Computed values

1. tetragonal rutile SnO2, -1.6% biaxial strain in the (001) plane: HSE06@PBE theoretical Eg 2.9 eV; vs measured: unstrained SnO2 (tetragonal, P42/mnm): band gap 3.6 eV
2. SnCa2TeO6 (space group C2/m), +1% biaxial strain in the (001) plane: GGA-PBE E(ε) − E(0) 1.524 meV atom⁻¹, average in-plane stress (σxx + σyy)/2 (tensile > 0) 1.975 GPa
3. SnGe7 (space group R3), +2.4% biaxial strain in the (0001) plane: GGA-PBEsol theoretical Eg 0.0 eV; vs measured: SnGe7 (alloy, Fd-3m): band gap 0.49 eV (film, 4 K, photoluminescence peak)
4. TaAlO4 (space group P-4m2): SevenNet-0 (machine-learned potential) average volume per atom 10 Å³/atom; vs measured: TaAlO4 (C2/m): volume 11.73 Å³/atom (diffraction)
5. W2PtNi (space group Pmmm), +1.5% biaxial strain in the (001) plane, other dimensions held: GGA-PBE (remark: without LO-TO splitting) top zone-centre optical mode 210 1/cm
6. Ni6FeMn (space group P4/mmm): optB86b-vdW theoretical Eg 0.0 eV
7. TaSiC2 (space group R3m): MS2 theoretical Eg 0.0 eV
8. GaVCSn (space group P3m1): revPBE (remark: doubtful: it includes the strain energy of another functional's geometry) E_f 0.5 eV per atom
9. LiMg2Pt (space group Fm-3m), +1% biaxial strain in the (111) plane: GGA-PBE density of states within about 0.2 eV of the Fermi energy 0.369 states/eV per atom, ⟨vF⟩ 8.156 10⁵ m/s, E(ε) − E(0) 1.623 meV atom⁻¹, average in-plane stress (σxx + σyy)/2 (tensile > 0) 1.604 GPa
10. SnCl4 (space group P2/c), +0.8% biaxial strain in the (001) plane: SevenNet-l3i5+D3(BJ) (machine-learned potential) E(ε) − E(0) 0.236 meV atom⁻¹, average in-plane stress (σxx + σyy)/2 (tensile > 0) 0.168 GPa
11. NbLiO3 (space group P21/c), -3% uniaxial strain along [010]: GGA-PBEsol distance from lithium to the furthest atom in its first coordination sphere 2.312 Å, mean transverse normal strain 1.171 %
12. NbTaC (space group P3m1), -3% uniaxial strain along [0001]: GGA-PBE a-axis lattice constant 3.151 Å, c lattice constant 24.15 Å, calculated density 11.43 g/cm³, avg. NN distance rNN 2.190 Å, shortest Ta–X distance (X in the first shell) 2.187 Å, distance from tantalum to the furthest atom in its first coordination sphere 2.193 Å
13. V2TaCN2 (space group P3m1): GGA-PBE average volume per atom 10 Å³/atom
14. HgMgSe2 (space group R3m), -0.8% biaxial strain in the (0001) plane: GGA-PBE E(ε) − E(0) 0.911 meV atom⁻¹, average in-plane stress (σxx + σyy)/2 (tensile > 0) -0.632 GPa
15. Ga5N2P2As (space group R3m): PET-MAD-S 1.6 (machine-learned potential) average volume per atom 17 Å³/atom
16. CdSrF4 (space group P4/mmm): GGA-PBEsol me* 0.49 mₑ